{"formula": "O₄V₂Zn", "sg": "#88", "xc": "r²SCAN+U", "atomic volume [Å³ per atom]": 10.6, "measured": "O4V2Zn (Fd-3m): volume = 10.62 Å³/atom (diffraction)"}